Simulation summary

* cubic BaSrGa4 [No. 216]: r2SCAN DOS near EF (about ±0.2 eV) 0.524 states/eV per atom, intraband plasma frequency ωp (isotropic average) 5.608 eV, direction-averaged ρλ 12.34 10⁻¹⁶ Ω m²
* tetragonal CaYTiPt2 [No. 119], using the CaScTiPt2 cell parameters: SCAN+rVV10 DOS near EF (about ±0.2 eV) 0.714 states/eV per atom
* orthorhombic Ti3Al5 [No. 65]: HSE06 DOS near EF (about ±0.2 eV) 0.482 states/eV per atom
* SiSe2F5 [C2/m]: GAM DOS near EF (about ±0.2 eV) 0.122 states/eV per atom
* NiPSe [Pmn21]: HSE06 DOS near EF (about ±0.2 eV) 0.404 states/eV per atom
* trigonal ScGe2GaSe5 [No. 156]: r²SCAN+rVV10 DOS near EF (about ±0.2 eV) 0.315 states/eV per atom
* cubic TiRu3B [No. 221]: r2SCAN DOS near EF (about ±0.2 eV) 0.480 states/eV per atom, intraband plasma frequency ωp (isotropic average) 4.274 eV, direction-averaged ρλ 13.39 10⁻¹⁶ Ω m²
* orthorhombic Sc2ZrRu3Si3 [No. 38]: HSE06 DOS near EF (about ±0.2 eV) 0.180 states/eV per atom
* hexagonal TiTaInC [No. 186], using the TiVInC cell parameters: PBEsol DOS near EF (about ±0.2 eV) 0.303 states/eV per atom
* tetragonal ZrV4Mo3 [No. 123]: PBEsol DOS near EF (about ±0.2 eV) 1.236 states/eV per atom
* NbW2C2N [Amm2]: LDA DOS near EF (about ±0.2 eV) 0.144 states/eV per atom
* NbS2 [R-3m], at 1 GPa: BEEF-vdW DOS near EF (about ±0.2 eV) 0.630 states/eV per atom, average electron speed at the Fermi level 4.142 10⁵ m/s
* orthorhombic RbIn2 [No. 74]: LDA DOS near EF (about ±0.2 eV) 0.681 states/eV per atom
* La2CdCu [P4/mmm]: r2SCAN DOS near EF (about ±0.2 eV) 0.914 states/eV per atom, average electron speed at the Fermi level 3.634 10⁵ m/s, intraband plasma frequency ωp (isotropic average) 4.046 eV, basal-plane Drude plasma energy ħω_p 4.072 eV, ħω_p,c 3.992 eV, direction-averaged ρλ 14.71 10⁻¹⁶ Ω m²
* TiTa2W [P4/mmm]: HSE06 DOS near EF (about ±0.2 eV) 1.072 states/eV per atom, average electron speed at the Fermi level 4.824 10⁵ m/s
* cubic CoNiZnSn [No. 216]: r2SCAN DOS near EF (about ±0.2 eV) 0.261 states/eV per atom, average electron speed at the Fermi level 8.238 10⁵ m/s, DOS spin polarization near EF 10.39 %, largest local spin magnetic moment μ_spin 1.326 Bohr magnetons
* orthorhombic TaNbAsP [No. 25]: LDA DOS near EF (about ±0.2 eV) 0.098 states/eV per atom
* tetragonal SrCd2SnSi [No. 107]: SCAN+rVV10 (remark: doubtful) DOS near EF (about ±0.2 eV) 0.241 states/eV per atom
* Heusler MnCo2Ge, under uniaxial strain of +1.6% in the [111] direction, other dimensions fixed: WC DOS near EF (about ±0.2 eV) 0.332 states/eV per atom, average electron speed at the Fermi level 4.906 10⁵ m/s, DOS spin polarization near EF 97.42 %, largest local spin magnetic moment μ_spin 2.938 Bohr magnetons [experiment: unstrained MnCo2Ge (Fm-3m): ordered moment 3.25 μB (for Mn, XMCD)]
* cubic Sc6Al2CN [No. 225], uniaxial [111] strain of +2.4%: WC DOS near EF (about ±0.2 eV) 0.345 states/eV per atom
* monoclinic AuAlSSe [No. 6], using the InAlSSe cell parameters: rVV10 DOS near EF (about ±0.2 eV) 0.527 states/eV per atom
* LaAuGa2Al4 [P4/mmm]: optB86b-vdW DOS near EF (about ±0.2 eV) 0.244 states/eV per atom
* monoclinic InSn2 [No. 12]: MS-PBEl DOS near EF (about ±0.2 eV) 0.518 states/eV per atom, average electron speed at the Fermi level 11.12 10⁵ m/s
* Cu2Zn3O5 [R3m], on the lattice of Cd2Zn3O5: MS-B86bl DOS near EF (about ±0.2 eV) 0.617 states/eV per atom
* cubic PtRu3 [No. 221]: mBEEF DOS near EF (about ±0.2 eV) 0.902 states/eV per atom, average electron speed at the Fermi level 6.446 10⁵ m/s
* IrPtCu2Al4 [P3m1]: optB88-vdW DOS near EF (about ±0.2 eV) 0.286 states/eV per atom
* MgSc2Al [Fm-3m]: PBEsol DOS near EF (about ±0.2 eV) 0.641 states/eV per atom, average electron speed at the Fermi level 3.256 10⁵ m/s, intraband plasma frequency ωp (isotropic average) 3.118 eV, direction-averaged ρλ 17.88 10⁻¹⁶ Ω m²
* tetragonal Y3Au2Ga [No. 123], uniaxial [100] strain of +1.5%: HSE06 DOS near EF (about ±0.2 eV) 0.441 states/eV per atom, strain energy Es 1.357 meV/atom, tension-positive uniaxial stress 1.243 GPa
* La2In3Sn [Cm]: r²SCAN+SOC DOS near EF (about ±0.2 eV) 0.606 states/eV per atom
* LaFeIrSi2 [I-4m2]: PBEsol DOS near EF (about ±0.2 eV) 0.553 states/eV per atom, Hill shear modulus 90.10 GPa, Young's modulus (Voigt–Reuss–Hill average) 224.0 GPa, second-order elastic constant C11 271.1 GPa, second-order elastic constant C12 110.0 GPa, second-order elastic constant C13 93.23 GPa
* hexagonal BaAuSn [No. 194], biaxial ε∥ = +0.75%, (11-20) plane: PBEsol+D3(BJ) DOS near EF (about ±0.2 eV) 1.005 states/eV per atom
* tetragonal HfZr2Ru3 [No. 123], uniaxial [001] strain of -1.5%: AM05 DOS near EF (about ±0.2 eV) 0.291 states/eV per atom, strain energy Es 3.951 meV/atom, tension-positive uniaxial stress -4.953 GPa